crystal, symmetry, system, theory, V/N [Å3/atom], experiment
C15b MgCu4Sn, -, 8 GPa, RPBE+D3, 13.4, -
C40 MoSi2, -, +1% (0001) biaxial strain, PET-OMat-S (machine-learned potential), 13.7, unstrained MoSi2 (I4/mmm): volume = 13.42 Å³/atom (diffraction)
corundum-type Ti2O3, R-3c, -, SevenNet-0 (machine-learned potential), 10.6, volume = 10.53 Å³/atom (diffraction)
LiAlBr4, P-4m2, -, PBE+D3(BJ), 24.5, -
Li2PbSb2O7, I4/mmm, -, r²SCAN, 11.9, -
NbWNiSi6, I4mm, -, PET-OMat-S (machine-learned potential), 13.7, -
ordered Ge0.8Si0.2, C2/m, -, GGA-PBE, 23.2, -
Hf3WGe3Si5, P2, -, r²SCAN, 15.8, -
VMoO5, I4mm, -, GGA-PBE, 16.8, VMoO5 (P4/n): volume = 13.30 Å³/atom (diffraction)
SnSi2O6, C222, at 4 GPa, MACE-MPA-0 (machine-learned potential), 15.8, -
PdNi, R-3m, -, GGA-PBEsol, 12.7, -
KI, P63/mmc, 3 GPa, MACE-MPA-0 (machine-learned potential), 38.3, KI (Fm-3m) at ambient pressure: volume = 43.78 Å³/atom (diffraction)
LuSc3Ga2Al2O12, R3, -1.2% uniaxial strain along [0001], GGA-PBE, 10.6, -
Pb2HfTiO6, Fm-3m, -2.25% (001) biaxial strain, GGA-PBEsol, 12.6, -
CoSe, P63/mmc, -, r²SCAN, 14.4, volume = 15.12 Å³/atom (diffraction)
GeSi5, P2/m, 2 GPa, GFN1-xTB (tight binding), 21.8, -